DFT results

- PdPb4Se4 (space group P-43m, cubic): r²SCAN+rVV10 atomic volume 27.4 Å³ per atom
- Tl2TeO3 (thallium(I) tellurite) (space group C2, monoclinic): DFT-r2SCAN lightest principal electron mass 1.11 m₀, maximum directional electron effective mass 1.72 m₀, conduction-band density of states effective mass 4.14 m₀, energy of the next band above the CBM at the same k-point, relative to the CBM 0.36 eV, smallest vertical gap to the next band up among states near the conduction band edge 0.08 eV, smallest principal effective mass of holes 1.68 m₀
- CuSb5S8 (space group P-1): r²SCAN+rVV10 (remark: without LO-TO splitting) highest optical phonon frequency at Γ 341 cm⁻¹
- CrP2H (space group R-3m, rhombohedral): DFT-HSE06 computed minimum direct band gap 0.88 eV
- zircon-type lutetium(III) phosphate: PBEsol, Reuss's bound at 300 K bulk modulus in the Reuss approximation at 300 K calculated with the PBEsol functional 146 GPa [lab value: bulk modulus 169.3 GPa (Hill average of elastic constants measured by Brillouin scattering)]
- MoIn2Ba3O9 (space group P-3m1, trigonal): DFT-r2SCAN εs 37.4
- SnGeI4 (space group P2_1, monoclinic), temperature: 300, doping: 20: DFT-r2SCAN p-type Nv*K* at 300 K and a carrier density of 10²⁰ cm⁻³ 5.2, p-type PF_max (300 K, τ = 10 fs) 14.7 μW/(cm K²), peak thermoelectric power factor (PF) for holes along the most favourable axis at 300 K with a constant relaxation time of 10 fs 36.7 μW/(cm K²), thermoelectric power factor (PF) anisotropy ratio, best/worst axis, with hole doping optimised for the best axis (T = 300 K) 11.6
- TaPbSe2 (space group P-6m2, hexagonal): r²SCAN+rVV10, from the Fermi surface average unscreened plasma frequency 4.33 eV
- ZnMoO4·H2O (space group P-1): DFT-PBEsol density 3.88 g/cm³
- BiAsO4 (bismuth orthoarsenate) (space group I4_1/a, tetragonal): DFT-r2SCAN atomic volume 12.7 Å³ per atom [lab value: volume 12.58 Å³/atom (diffraction)]
- Al4Sr (space group I4/mmm, tetragonal): DFT-r2SCAN solar absorptance of a flat surface 40 %, negative of the ratio of the real to the imaginary part of the permittivity at 633 nm 0.00, optical reflectivity at a wavelength of 633 nm 59 %, light transmittance τv of a layer of thickness 10 nm under daylight illumination 13 %
- Mo3ZnMgO8 (space group P6_3mc, hexagonal): DFT-r2SCAN net magnetic moment μ 0.00 μB/atom
- Ni4P5S3 (space group R3, rhombohedral), wavelength: 633, thickness: 200: DFT-r2SCAN smallest eigenvalue of the plasma frequency tensor 2.40 eV, second-highest principal plasma energy divided by the highest 0.93, optical reflectivity at a wavelength of 633 nm 46 %, negative of the ratio of the real to the imaginary part of the permittivity at 633 nm 0.00, lightness L* 75, color coordinate a* -1
- Ga2S3 (digallium trisulfide) (space group R3m, rhombohedral): DFT-r2SCAN high-frequency dielectric constant ε∞ 6.29 [lab value: Ga2S3 (γ, F-43m): electronic permittivity 5.8 (298 K, infrared reflectivity)]
- IrY (space group Pnma, orthorhombic): DFT-r2SCAN density 10.68 g/cm³, formation energy with respect to competing phases 75 meV/atom, E_coh 6.41 eV atom⁻¹, electronic density of states at the Fermi level N(EF) 0.24 per eV per atom
- SrMn2Sb2 (space group P-3m1): r²SCAN+rVV10, averaged at 300 K direction-averaged hole mass 0.42 m₀